Computed values

Q: What does DFT (PBE) give for CsCl-type RuAl?
A: The lattice constant a is 3.003 angstrom, the ρ is 7.849 g/cm³, the mean distance to the closest neighbouring atom is 2.601 angstrom, the smallest first-neighbour distance of ruthenium is 2.601 angstrom and the longest Ru bond length in the first coordination shell is 2.601 angstrom.
In the lab, it shows a = 2.992 Å (diffraction) and a density of 7.87 g/cm³ (CsCl type (B2), theoretical density).

Task: estimate the r2SCAN meta-GGA result for orthorhombic SeBr in Aea2 (at a pressure of 4 GPa).
Answer: electron effective mass m* 0.37 m₀

Task: estimate the DFT (PBEsol) result for Al2AsSb in F-43m.
Answer: bulk modulus 61 GPa

Q: What does DFT (PBE) give for orthorhombic Cs2PbZnBr6 in Pmm2?
A: The formation energy from the elements is -1.59 eV atom⁻¹.

Task: estimate the r2SCAN meta-GGA result for rhombohedral Be3CdS3Se in R3m.
Answer: bulk modulus 78 GPa

Q: What does HSE06@PBE give for GaAlO3 in R3c?
A: The computed minimum direct band gap is 5.379 eV.
Experimentally, GaAlO3 (alloy, R-3c) has a band gap of 6.45 eV (film, XPS energy-loss onset).

Task: estimate the DFT (PBEsol) result for rhombohedral Co2NiCu in R3m ((10-10) biaxial strain, ε∥ = +2.4%, ε⊥ = 0).
Answer: density of states N(E) averaged over approximately EF ± 0.2 eV 0.920 states/eV per atom, average vF 3.163 10⁵ m/s, spin polarisation near the Fermi level -61.68 %, largest on-site spin moment 1.641 μ_B, strain energy 17.59 meV per atom and average of the two in-plane principal stresses (tension taken as positive) 10.45 GPa

Task: estimate the DFT (PBE) result for monoclinic Ag2As2S3Te3 in Cm (in the Ag2Sb2S3Te3 lattice).
Answer: mean distance to the closest neighbouring atom 2.479 angstrom and average distance from the As site to the atoms in its nearest-neighbour shell 2.536 angstrom